Computed values

Compound & Symmetry & System & Functional & Remark & Result & experiment \\
\hline
HoPdBi & F-43m & - & r²SCAN & - & formation energy per atom -0.97 eV/atom & - \\
CaCu$_{2}$Si (10$\bar{1}$0) surface & R$\bar{3}$m & film thickness 4.7 Å & GGA-PBEsol & - & near-Fermi-level density of states (DOS, window half-width ≈ 0.2 eV) 0.600 states/eV per atom & - \\
Fe$_{4}$Co$_{3}$Pd (100) surface & I4/mmm & film thickness 7.7 Å & HSE06 & doubtful: it includes the strain energy of another functional's geometry & γ$_{surf}$ 2.21 J m-2 & - \\
AuAlS2 & Ibam & Hg substituting for Al, 1 in 8 & rev-vdW-DF2 & - & substitution energy E$_{sub}$ 3.24 eV & - \\
Mn$_{2}$CrCGe & I4/mcm & - & GGA-PBEsol & doubtful; without LO-TO splitting & highest Γ-point phonon frequency 739 1/cm & - \\
C1b MnPtSn & - & - & HSE06 & - & second-order elastic constant C$_{44}$ 32.35 GPa; largest local spin magnetic moment μ$_{spin}$ 4.444 μ_B; Hill-averaged Poisson ratio 0.374; longitudinal wave velocity of the polycrystalline aggregate 3.813 km/s; transverse elastic wave velocity in the polycrystal 1.708 km/s; Debye temperature from elastic constants 210.1 K & ordered moment = 3.52 μB (cubic half-Heusler, for Mn, 2 K, powder neutron diffraction) \\
BaRuTeO$_{6}$ & P312 & - & HISS & - & net magnetization 0.22 Bohr magnetons per atom & - \\
scheelite LaNbO$_{4}$ & - & Ga-for-Nb substitution ($\mathrm{Ga_{Nb}}$), substituted fraction x = 1/8 & r2SCAN+D3(BJ)-ATM & - & net magnetic moment of the simulation cell (spin only) 2 μ_B; largest local spin magnetic moment μ$_{spin}$ 0.359 μ_B & - \\
La2Rh4GaSn3 & C222 & Bi substituting for Sn (4-fold site), 1 in 9 & optB88-vdW & doubtful: it includes the strain energy of another functional's geometry & substitution energy E$_{sub}$ 0.64 eV & - \\
Y$_{4}$SnC$_{2}$Bi & P$\bar{6}$m2 & neutral C vacancy ($\mathrm{V_{C}}$), 32-atom supercell, referenced to the pure elements & HSE06 & doubtful: it includes the strain energy of another functional's geometry & defect formation energy 1.56 eV & - \\
CuAsTe$_{3}$ & P2$_{1}$ & S-for-As substitution ($\mathrm{S_{As}}$), substituted fraction x = 1/8 & r²SCAN & - & substitution energy E$_{sub}$ 0.26 eV & - \\
Ta2Mo9 & P-1 & (001) surface, 13.6 Å film & r²SCAN & - & average nearest-neighbor distance 2.662 Å; extent of the slab's atomic coordinates along the surface normal 12.76 Å; minimum nearest-neighbour distance 2.577 Å & - \\
TiCoSi & P31m & W substituting for Si (next to 6 Co and 3 Ti), 1 in 9 & GGA-PBEsol & - & substitution energy E$_{sub}$ 3.28 eV & - \\
CsGdMnSe$_{3}$ & Cmcm & Cl-for-Se substitution ($\mathrm{Cl_{Se}}$) (next to 2 Mn), substituted fraction x = 1/18 & r²SCAN & not the ground state & net magnetic moment of the simulation cell (spin only) 71 μ_B; largest local spin magnetic moment μ$_{spin}$ 7.047 μ_B & - \\
ordered PbS$_{0.25}$Se$_{0.75}$ & C2/m & - & r²SCAN & - & cell parameter a 14.37 Å; b 4.332 Å; c-axis lattice parameter 7.503 Å; volumetric mass density 7.927 g/cm3; average nearest-neighbor distance 3.038 Å; angle β between the conventional lattice vectors a and c 100.0 ° & - \\
NaFeO$_{2}$ & Pc & - & r2SCAN+rVV10 & - & largest local spin magnetic moment μ$_{spin}$ 3.682 μ_B & NaFeO2 (β, Pna21): ordered moment = 4.2 μB (for Fe, 290 K) \\
Fe$_{2}$CoGe & F$\bar{4}$3m & - & r²SCAN & - & average volume per atom 11.5 Å³/atom & - \\
ordered CdS$_{0.6}$Se$_{0.4}$ & C2 & neutral S self-interstitial ($\mathrm{S_{i}}$), 30 atoms/cell & HSE06 & - & calculated largest eigenvalue gap in the neighborhood of the Fermi level 1.537 eV; calculated highest occupied to lowest unoccupied eigenvalue gap 1.537 eV & - \\
ScHfZr$_{6}$ & Amm2 & - & HISS & - & near-Fermi-level density of states (DOS, window half-width ≈ 0.4 eV) 0.529 states/eV per atom & - \\
CaScHf$_{2}$N$_{4}$ & Imma & neutral Hf on the Sc site ($\mathrm{Hf_{Sc}}$), 32-atom supercell, referenced to the pure elements & r²SCAN & - & defect formation energy 0.69 eV & - \\
SrMg$_{2}$PtSi & I4mm & - & PET-OMat-S (machine-learned potential) & - & formation energy per atom -0.60 eV/atom & - \\
In$_{3}$As$_{2}$Sb (110) surface & Cmc2$_{1}$ & film thickness 8.6 Å & r²SCAN & - & EA 3.83 eV & - \\
V$_{2}$HfMoO$_{8}$ (010) surface & Cmm2 & film thickness 10.0 Å & LDA & doubtful: it includes the strain energy of another functional's geometry & γ$_{surf}$ 1.14 J m-2 & - \\
Au$_{2}$SnSb (11$\bar{2}$0) surface & R3m & film thickness 4.1 Å & HSE06 & - & near-Fermi-level density of states (DOS, window half-width ≈ 0.2 eV) 0.344 states/eV per atom & - \\
Nb$_{2}$VSi$_{2}$ & P4/mbm & - & optB88-vdW & - & near-Fermi-level density of states (DOS, window half-width ≈ 0.4 eV) 0.676 states/eV per atom & - \\
Ca2Pt3AlGe4 & P-4m2 & neutral Pt vacancy (4-fold site), 30-atom cell & r²SCAN & - & average nearest-neighbor outward relaxation at the defect site 0.013 Å; greatest distance moved by any host atom 0.134 Å & - \\
AuCu$_{4}$ (010) surface & Immm & film thickness 3.5 Å & BEEF-vdW & doubtful & near-Fermi-level density of states (DOS, window half-width ≈ 0.2 eV) 0.320 states/eV per atom & - \\
RbAuS$_{2}$ (100) surface & P4/mbm & film thickness 15.3 Å & HSE06 & - & EA 4.16 eV & - \\
Cs$_{2}$ZnSnTe$_{4}$ & I$\bar{4}$2m & - & LDA & - & electron effective mass 0.33 mₑ & - \\
Mg$_{2}$PtSn & P4/mmm & - & WC & doubtful & near-Fermi-level density of states (DOS, window half-width ≈ 0.2 eV) 0.324 states/eV per atom & - \\
Ti$_{5}$MoMn$_{6}$ & Immm & - & GGA-PBEsol & - & K$_{0}$ 215 GPa & - \\
AuHS & Aem2 & - & rVV10 & - & average volume per atom 18.6 Å³/atom & - \\